Calculated properties

Within r2SCAN, orthorhombic perovskite magnesium titanate is found to have an average high-frequency dielectric constant of 5.574 and an orientationally averaged refractive index in the long-wavelength limit of 2.361. In experiments on MgTiO3 (geikielite (hexagonal), R-3), the refractive index is 2.19 (mean index).
Within SG4, LiZn2ScSe4 (space group I-42m) (at 1 GPa) is found to have an average high-frequency dielectric constant of 6.423, an orientationally averaged refractive index in the long-wavelength limit of 2.534 and a double refraction (ne − no) of 0.070.
Within r2SCAN, Rb3LaI6 (space group C2/m) is found to have an average high-frequency dielectric constant of 2.905 and an orientationally averaged refractive index in the long-wavelength limit of 1.704.
Within PBEsol, SrCaMgPSb (space group Cmc21, orthorhombic) (remark: doubtful) is found to have an average high-frequency dielectric constant of 9.475 and an orientationally averaged refractive index in the long-wavelength limit of 3.078.
MgAl2GeO6 (space group R3, rhombohedral) (lattice parameters set to MgAl2SnO6 values) was studied in AM05, where its average high-frequency dielectric constant equals 3.558, its orientationally averaged refractive index in the long-wavelength limit equals 1.886 and its double refraction (ne − no) equals -0.035.
Within PBEsol, Sr2AsCl (space group R-3m, rhombohedral) (remark: doubtful) is found to have an average high-frequency dielectric constant of 5.987 and an orientationally averaged refractive index in the long-wavelength limit of 2.447.
Cd4S3Se (space group Cm, monoclinic) was studied in r²SCAN+D3(BJ), where its average high-frequency dielectric constant equals 5.646 and its orientationally averaged refractive index in the long-wavelength limit equals 2.376. In experiments on CdSe0.25S0.75 (alloy, P63mc), the refractive index is 2.32 (film, transmission).
Within PBEsol, ScLaO3 (space group C2/c, monoclinic) is found to have an average high-frequency dielectric constant of 5.113 and an orientationally averaged refractive index in the long-wavelength limit of 2.261. In experiments on ScLaO3 (Pnma), the refractive index is 2.11 (film, ellipsometry at 400 nm).
Within r²SCAN+D3(BJ), Rb2LiTcO4 (space group I-4, tetragonal) (remark: doubtful) is found to have an average high-frequency dielectric constant of 3.939 and an orientationally averaged refractive index in the long-wavelength limit of 1.985.
Within r²SCAN+D3(BJ), calcium pyrotantalate (space group C2/m, monoclinic) is found to have an average high-frequency dielectric constant of 3.211 and an orientationally averaged refractive index in the long-wavelength limit of 1.792.
CdAl4O7 (space group C2/c, monoclinic) was studied in r2SCAN, where its average high-frequency dielectric constant equals 2.863 and its orientationally averaged refractive index in the long-wavelength limit equals 1.692.
Within PBEsol, Cd3ZnSe4 (space group Cm, monoclinic) (remark: doubtful) is found to have an average high-frequency dielectric constant of 7.771 and an orientationally averaged refractive index in the long-wavelength limit of 2.788.
Rb3LaBr6 (space group C2/m) was studied in r2SCAN, where its average high-frequency dielectric constant equals 2.576 and its orientationally averaged refractive index in the long-wavelength limit equals 1.605.
Within LDA, copper aluminum diselenide (space group P63/mmc, hexagonal) (remark: doubtful) is found to have an average high-frequency dielectric constant of 7.992 and an orientationally averaged refractive index in the long-wavelength limit of 2.827. In experiments on CuAlSe2 (chalcopyrite, I-42d), the electronic permittivity is 6.3 (from refractive index squared) and the refractive index is 2.6.
Within PBEsol, LuSc2In2N5 (space group Imm2, orthorhombic) (remark: doubtful) is found to have an average high-frequency dielectric constant of 9.530, a mean κ_lat (T = 300 K) of 9.120 W m⁻¹ K⁻¹, a mean κ_lat of the monoisotopic crystal at T = 300 K of 9.124 W m⁻¹ K⁻¹ and an orientationally averaged refractive index in the long-wavelength limit of 3.087.
Within r2SCAN, Rb2PbZn2S4 (space group C2/m, monoclinic) is found to have an average high-frequency dielectric constant of 4.969 and an orientationally averaged refractive index in the long-wavelength limit of 2.229.
CaTaNO2 (space group I4/mcm, tetragonal) was studied in BLYP, where its average high-frequency dielectric constant equals 7.777 and its orientationally averaged refractive index in the long-wavelength limit equals 2.789.
Li2AcBSeS3 (space group Cm) was studied in AK13, where its average high-frequency dielectric constant equals 4.863 and its orientationally averaged refractive index in the long-wavelength limit equals 2.205.
Cu2SiSe3 (space group Cmc21, orthorhombic) was studied in PBEsol (remark: doubtful), where its average high-frequency dielectric constant equals 11.91, its mean κ_lat (T = 300 K) equals 4.666 W m⁻¹ K⁻¹, its mean κ_lat of the monoisotopic crystal at T = 300 K equals 4.716 W m⁻¹ K⁻¹ and its orientationally averaged refractive index in the long-wavelength limit equals 3.451.
Within PBEsol, Na4RaP2 (space group R-3m, rhombohedral) (remark: doubtful) is found to have an average high-frequency dielectric constant of 8.784 and an orientationally averaged refractive index in the long-wavelength limit of 2.964.
BaCu2O2 (space group I41/amd, tetragonal) (+2.25% shear deformation between [001] and [100]) was studied in PBEsol (remark: doubtful), where its average high-frequency dielectric constant equals 6.268 and its orientationally averaged refractive index in the long-wavelength limit equals 2.504.
Within N12, K2TaNbO6 (space group Imm2, orthorhombic) (+2% biaxial (010) strain at constant perpendicular cell length) is found to have an average high-frequency dielectric constant of 4.899 and an orientationally averaged refractive index in the long-wavelength limit of 2.213. Experiment gives KTa0.5Nb0.5O3 (alloy) a refractive index of 2.275 (film, at 488 nm).
Within r2SCAN, MgLa2SiO6 (space group C2/m) (on the lattice of MgLa2TiO6) is found to have an average high-frequency dielectric constant of 4.312 and an orientationally averaged refractive index in the long-wavelength limit of 2.077.
Within r2SCAN, NaAuC2 (space group C2/m) is found to have an average high-frequency dielectric constant of 4.758 and an orientationally averaged refractive index in the long-wavelength limit of 2.181.